Calculated properties

With DD-r2SCANH with spin-orbit coupling, we obtain for SrGe7P10 (P1) a calculated electronic band gap of 1.29 eV.
Calculations on lanthanum zinc oxide (La4Zn3O9) (Pnma) with hybrid DFT (HSE06) yield a calculated electronic band gap of 3.43 eV.
With r2SCAN+U, we obtain for iron titanium oxide (Fe17Ti11O42) (P1) a magnetic moment of 0.63 Bohr magnetons per atom.
With DFT (r2SCAN), we obtain for lautite (CuAsS) a volume of 19.2 A^3/atom. In experiments on it, the volume is 19.37 Å³/atom (diffraction).
Calculations on the (121) surface of Ge4Te3S (P2/c) with r2SCAN+rVV10 yield a surface energy σ of 0.36 J m⁻².
With DFT (r2SCAN), we obtain for PrAg2Zn3 intermetallic (P6/mmm) a bulk modulus K of 89 GPa.
Calculations on Sc4GeTe4 (C2/m) with r2SCAN+rVV10 yield a magnetic moment of 0.00 Bohr magnetons per atom.
Calculations on the (101) surface of Be2SnGeP4 (I-4) with DFT (r2SCAN) yield a surface energy σ of 1.05 J m⁻².
With r2SCAN+rVV10, we obtain for perite PbBiO2Cl a shear modulus of 26 GPa and an elastic modulus (E) of 68 GPa.
With r2SCAN+rVV10, we obtain for K2HfF6 (C2/c) a volume of 13.9 A^3/atom.
With hybrid DFT (HSE06), we obtain for 3R-copper(I) ferrite a calculated electronic band gap of 1.61 eV. When CuFeO2 (R-3m) is measured, the band gap is 1.15 eV (optical).
With DFT (r2SCAN), we obtain for the (121) surface of ScAu4 intermetallic (I4/m) a vacuum work function of 4.66 eV.